Within PBE, Mg2Si in #180 is found to have an atomic volume of 20 Å^3/atom. As measured, Mg2Si (Fm-3m) has a volume of 21.22 Å³/atom (diffraction).